Calculated properties

Crystal	Space group	Case	Functional	Remark	Result	observed
Cu2HgSnSSe3	Amm2	-	DFT-HSE06	-	theoretical band gap 0.0 eV	-
TaNi	Pm-3m	-	DFT-PBEsol	without LO-TO splitting	highest zone-center phonon 140 cm-1	-
Ca4NiS6	R-3c	-	DFT-r2SCAN	-	formation energy -1.7 eV/atom	-
Ti3TaMn4	Pmmm	-	DFT-PBEsol	-	volume 13 Å³/atom	-
Hg3Zn5S7Se	P3m1	-	Stillinger-Weber (force field)	-	volume 22 Å³/atom	-
Pb7Si2C3	P3m1	-	LAK	-	volume 26 Å³/atom	-
SrBa4O5	C2/m	-	DFT-PBEsol	-	density 5.978 g/cm³; mean distance to the nearest neighbour 2.652 Å; lattice constant a 12.73 Å; lattice constant b 3.826 Å; lattice constant c 9.406 Å; β of the conventional cell 119.6 °	-
Cu2HgSnS4	I-42m	-2% (001) biaxial strain	N12-SX	-	theoretical band gap 0.8 eV	unstrained Cu2HgSnS4 (I-42m): band gap = 0.9 eV (powder, diffuse reflectance)